Q: What does PBE give for KBiHf2O6 (Amm2) (+3% biaxial strain in the (001) plane) (remark: doubtful)?
A: The E_strain is 21.69 meV/atom.

Task: estimate the r²SCAN+SOC result for LiOsCa₂O₆ (Fm-3m).
Answer: mean density of states in a window of roughly ±0.2 eV centred on E_F 0.442 states/eV per atom

Task: estimate the HSE06@PBE result for Na2WO4 (Fd-3m) (at 10 GPa).
Answer: calculated smallest valence-to-conduction band gap at the same k-point 6.989 eV

Task: estimate the PBE result for WN2 (Fd-3m) (remark: without LO-TO splitting).
Answer: highest optical phonon frequency at Γ 1211 cm⁻¹

Q: What does PBE give for In₂PN (P-4m2)?
A: The formation energy from the elements is 0.1 eV atom⁻¹.

Task: estimate the WC result for ordered PbZr₀.₅Hf₀.₅O₃ (P4/mmm).
Answer: calculated energy band gap 2.2 eV

Q: What does PET-OMat-S (machine-learned potential) give for Al3InN4 (P63mc) (+1% biaxial strain in the (0001) plane)?
A: The E_strain is 2.669 meV/atom and the average in-plane stress (σ_xx + σ_yy)/2 (tensile > 0) is 3.552 GPa.

Q: What does revPBE give for Hf₂RuN₃ (P-3m1)?
A: The mean density of states in a window of roughly ±0.4 eV centred on E_F is 0.214 states/eV per atom.

Task: estimate the rev-vdW-DF2 result for ordered W₀.₂₅Mo₀.₇₅Te₂ (Imm2) (under +1.5% shear between [001] and [010]).
Answer: calculated smallest valence-to-conduction band gap at the same k-point 0.920 eV

Q: What does PBE give for ordered Ta₀.₅Nb₀.₅C (P-6m2)?
A: The formation energy from the elements is -0.5 eV atom⁻¹.

Task: estimate the PBE+D3(BJ) result for ZrSe₂ (P-3m1).
Answer: calculated density 5.676 g/cm3, avg. NN distance r_NN 2.684 Å, a-axis length 3.736 Å, c-axis lattice parameter 6.032 Å and average distance from the Se site to its 3 nearest neighbors 2.684 Å
Experimentally, ZrSe2 (P-3m1) has a density of 5.48 g/cm³ (hexagonal) and a = 3.77, c = 6.138 Å (octahedral coordination).

Task: estimate the BLYP result for Ag2Cu2Al (R3m) (+3.6% uniaxial strain along [0001]).
Answer: volume per atom 16 Å³/atom

Q: What does LDA give for ordered Sn₀.₅Ge₀.₅O (P4/nmm) (ε_biax = +1.5% in the (001) plane)?
A: The E_strain is 4.709 meV/atom and the average in-plane stress (σ_xx + σ_yy)/2 (tensile > 0) is 3.277 GPa.

Q: What does GW (G₀W₀@PBE) give for SnBr4 (P-43m)?
A: The calculated energy band gap is 4.1 eV.

Task: estimate the r2SCAN result for ordered Sn₀.₀₆₂₅Ge₀.₀₆₂₅Si₀.₈₇₅ (Amm2).
Answer: calculated energy band gap 0.6 eV

Q: What does LDA give for ordered Cd₀.₅Mg₀.₅ (P-6m2)?
A: The volume per atom is 21 Å³/atom.
Experimentally, Cd0.5Mg0.5 (Pmma) has a volume of 21.31 Å³/atom (diffraction).

Q: What does PBE give for Li₂InGa₂As (P3m1) (remark: doubtful: it includes the strain energy of another functional's geometry)?
A: The formation energy from the elements is -0.2 eV atom⁻¹.

Task: estimate the PBE+D3(BJ) result for VW2MoS8 (P3m1) (at 1 GPa).
Answer: mean density of states in a window of roughly ±0.4 eV centred on E_F 0.160 states/eV per atom, spin polarization near E_F -21.70 % and largest on-site spin moment 0.688 μ_B

Q: What does PBEsol give for Gd2AuBi4 (P-4m2)?
A: The net spin moment is 2.0 μB/atom.

Task: estimate the SevenNet-l3i5 (machine-learned potential) result for B1 KCl.
Answer: volume per atom 33 Å³/atom
Experimentally, it has a volume of 30.94 Å³/atom (diffraction).

Q: What does PBE give for rock-salt SnSe (Fm-3m)?
A: The volume per atom is 28 Å³/atom.
As measured, it has a volume of 27.27 Å³/atom (diffraction).

Task: estimate the r2SCAN result for ordered Cd₀.₅Zn₀.₅S₀.₅Se₀.₅ (Pmm2) (under uniaxial strain of +2.4% in the [010] direction).
Answer: calculated energy band gap 1.5 eV
As measured, Cd0.5Zn0.5S0.5Se0.5 (wurtzite, P63mc) has a band gap of 2.43 eV (film, 300 K, optical transmission).

Q: What does HSE06 give for 2H-Ge?
A: The calculated smallest valence-to-conduction band gap at the same k-point is 0.398 eV.

Task: estimate the PET-OMat-S (machine-learned potential) result for W₂MoSi₆ (C222) (ε_biax = +1% in the (001) plane).
Answer: E_strain 2.753 meV/atom and average in-plane stress (σ_xx + σ_yy)/2 (tensile > 0) 3.173 GPa